Computed values

crystal, symmetry, case, experiment, theory, remark, result
L12 AuCu3, -, "Ag incorporated on the Au sublattice, 1 in every 8 substituted", -, DFT-LDA, -, electronic density of states near the Fermi level (within about 0.4 eV) 0.288 states/eV per atom
Rh5Si3, #55, "(010) facet, d_slab = 5.1 Å", -, GGA-PBEsol, -, workfunction 4.4 eV
Ga5NAs4, Imm2, "(100) surface, 7.7 Å film", -, r2SCAN+SOC, doubtful: it includes the strain energy of another functional's geometry, surface energy 0.6 J m-2
LaFeSi2, #63, "(100) facet, d_slab = 6.2 Å", -, GGA-PBEsol, -, net magnetic moment μ 0.3 Bohr magnetons per atom
SrN6, Fddd, "neutral N vacancy (2-fold site), 56-atom cell", -, r2SCAN meta-GGA, -, M_tot per cell 1 μ_B; maximum local spin moment 0.175 μ_B
CaPtF6, #148, -, -, DFT-LDA, -, theoretical largest spacing between adjacent energy levels near the Fermi level 2.566 eV; theoretical ε(lowest unoccupied) − ε(highest occupied) 2.566 eV
Cs2PoI6, Fm-3m, "(111) surface, 13.5 Å film", -, DFT-LDA, -, EA 4.5 eV
Ba3CaMg, #63, "neutral Ba-on-Ca antisite defect, 30-atom host supercell", -, r2SCAN meta-GGA, -, average displacement of first-nearest-neighbor atoms away from the defect site 0.092 Å; largest atomic shift in the host crystal 0.146 Å
WCoNi2, #139, -, -, PET-OMat-S (machine-learned potential), -, cell volume per atom 12 Å^3/atom
ordered Na0.8Li0.2I, #71, "(100) facet, d_slab = 8.9 Å", -, HSE06 hybrid DFT, -, EA 2.1 eV
YRuZn2, I4/mmm, "(100) surface, 8.0 Å film", -, GGA-PBEsol, -, theoretical band gap E_g 0.0 eV
TaIrCo, #194, "(10-10) facet, d_slab = 3.7 Å", -, r2SCAN meta-GGA, -, average nearest-neighbor distance 2.315 Å; slab thickness between the outermost nuclei 2.341 Å; smallest interatomic separation 2.140 Å
Ba2Au3Sn4As, #115, "neutral vacant Sn site (site 2 of 3), 30-atom host supercell", -, r2SCAN meta-GGA, -, average displacement of first-nearest-neighbor atoms away from the defect site 0.134 Å; largest atomic shift in the host crystal 0.156 Å
MoIr2Al, #123, "(110) facet, d_slab = 8.0 Å", -, HISS, -, workfunction 4.8 eV
SrRh2Zn2, #139, "neutral Zn-on-Rh antisite defect (6-fold site), 30-atom host supercell", -, SOGGA11, -, electronic density of states near the Fermi level (within about 0.4 eV) 0.572 states/eV per atom
MnNi3S4, P-43m, "N substituting for S, 1 in 16", -, HSE06 hybrid DFT, -, electronic density of states near the Fermi level (within about 0.4 eV) 0.320 states/eV per atom
ZrOsAs, #157, "neutral interstitial C atom, 27-atom host supercell", -, HSE12, -, electronic density of states near the Fermi level (within about 0.4 eV) 0.224 states/eV per atom
MgZnO2, P4/nmm, "(100) surface, 7.5 Å film", -, DFT-LDA, -, ionization potential 4.8 eV
InSnBi, #107, -, -, GGA-PBEsol, -, lowest q = 0 optical phonon frequency ν_opt (minus sign if imaginary) 42.03 1/cm
Sr4HgPb2, R-3m, "(11-20) surface, 8.5 Å film", -, r2SCAN meta-GGA, -, surface energy 0.6 J m-2
ZrSn2Se6, #162, "ultrathin sheet, 2-layer", -, HSE06+D3, -, EA 5.6 eV
InSn3Bi, #11, "(010) facet, d_slab = 6.0 Å", -, HISS+SOC, -, electronic density of states near the Fermi level (within about 0.2 eV) 0.381 states/eV per atom
W2GaSi3, P4mm, "neutral W vacancy (next to 4 Ga and 6 Si), 24-atom cell", -, DFT-LDA, -, electronic density of states near the Fermi level (within about 0.4 eV) 0.406 states/eV per atom
IrPd3As8, R-3, "(0001) surface, 10.4 Å film", -, HSE06 hybrid DFT, -, workfunction 4.9 eV
Ta2PdS6, C2/m, -, "a = 11.787, b = 3.272, c = 9.971 Å (diffraction, on the paper's own axes)", r2SCAN+rVV10, -, lattice constant a 11.90 Å; lattice parameter b 3.277 Å; unit-cell edge length c 9.994 Å
Sr2TaNO3, #63, -, -, GGA-PBEsol, -, formation energy from the elements -2.6 eV/atom
GaAlNAs, #31, -, -, mBEEF, -, electronic density of states near the Fermi level (within about 0.2 eV) 0.040 states/eV per atom
purple gold (AuAl2), -, "Pb incorporated on the Al sublattice, 1 in every 16 substituted", -, GGA-PBEsol, -, electronic density of states near the Fermi level (within about 0.4 eV) 0.282 states/eV per atom
Cd5HgSeTe5, #156, "Zn incorporated on the Hg sublattice, 1 in every 4 substituted", -, vdW-DF3-opt2, doubtful: it includes the strain energy of another functional's geometry, substitutional energy -0.7 eV
TaWN, #157, "neutral vacant N site (site 1 of 2), 27-atom host supercell", -, r2SCAN meta-GGA, -, electronic density of states near the Fermi level (within about 0.4 eV) 0.459 states/eV per atom
AgGaSn2, #123, -, -, GGA-PBEsol, -, formation energy from the elements 0.0 eV/atom
ordered Sc0.375In0.375Ga0.25N, #10, "neutral vacant Sc site (site 2 of 2), 32-atom host supercell", -, HSE06 hybrid DFT, doubtful, theoretical largest spacing between adjacent energy levels near the Fermi level 1.312 eV